DFT results

Calculations on the nickel gold germanide Ni47AuGe16 (I4/mmm) with DFT-r2SCAN yield a density of 9.58 g/cm³, an energy above competing phases of 15 meV/atom, a cohesive energy of 4.67 eV/atom and a states at Fermi level of 0.43 per eV per atom.
With DFT-HSE06, we obtain for PbB4O7 (lead tetraborate) (Pmn21) a net magnetic moment of 0.00 μB/atom.
With r2SCAN+U, we obtain for Mn2O(BO3) (P21/c) a calculated band gap of 1.33 eV.
Calculations on SnS (Pnma) with HSE06+D3 yield a calculated least direct gap of 1.21 eV, a calculated band gap with spin-orbit coupling of 0.91 eV, a density of 5.43 g/cm³ and an energy above competing phases of -101 meV/atom. When it is measured, the smallest direct gap is 1.33 eV (orthorhombic layered, single crystal, 300 K, spectroscopic ellipsometry), the band gap is 1.08 eV (orthorhombic, single crystal, 300 K, indirect, optical absorption) and the density is 5.22 g/cm³ (orthorhombic, 298 K).
With a hydrogen-like model (on r2SCAN's band mass), we obtain for As_Ge in In4GeS4 (Pa-3) (remark: a hydrogen-like estimate) a defect's donor level, below the conduction-band bottom of 0.02 eV and a defect's deepest level, from the nearer band edge of 0.02 eV.
With DFT-HSE06, we obtain for beta-Mg3As2 (P-3m1) a calculated least direct gap of 1.73 eV and a calculated band gap with spin-orbit coupling of 1.51 eV. Experimentally, Mg3As2 (cubic, Ia-3) has a band gap of 2.6 eV.
Calculations on Li_Zn in mercury zinc selenide HgZn2Se3 (Cc) with the study of a defect (r2SCAN+rVV10, against HSE06's band edges) yield a defect's formation energy in mid-gap, under the growth that favours it of 0.16 eV.
Calculations on a (100)-oriented bcc yttrium surface with r2SCAN+rVV10 yield a work function of 2.87 eV. Experiment gives Y (P63/mmc) a work function of 3.07 eV (thermionic).
With r2SCAN+rVV10, we obtain for the (10-1) surface of Sb3TeS6 (P21/m) (remark: perhaps lowered by a distortion) a surface energy of 0.28 J/m2.
Calculations on Sc2TeSe (R-3m) with DFT-r2SCAN yield a net magnetic moment of 0.00 μB/atom.
With DFT-r2SCAN, we obtain for the indium gallium aluminum oxide InGa2AlO6 (C2/c) a volume of 11.0 Å³/atom.
With r2SCAN+rVV10, we obtain for the cadmium beryllium selenide Cd3BeSe4 (P-43m) a formation energy of -0.74 eV/atom.
Calculations on LiNbO3-type zinc metatitanate with DFT-HSE06 yield a calculated least direct gap of 4.65 eV. Experiment gives ZnTiO3 (R-3) a band gap of 3.1 eV.
With DFT-r2SCAN, we obtain for B_i in platinum germanide Pt3Ge4 (R-3m) a volume that one added B atom takes up of 13.9 Å³ and a change of the cell's net moment with one B atom added of 0.00 μB.
Calculations on a (001)-oriented Te2O3F2 surface (P-1) with r2SCAN+rVV10 yield a semilocal electron affinity of 3.53 eV and a semilocal ionisation energy of 7.46 eV.
Calculations on a (31-1)-oriented Ca2Ge3O8 surface (C2/m) with DFT-r2SCAN yield an ionization energy of 6.77 eV.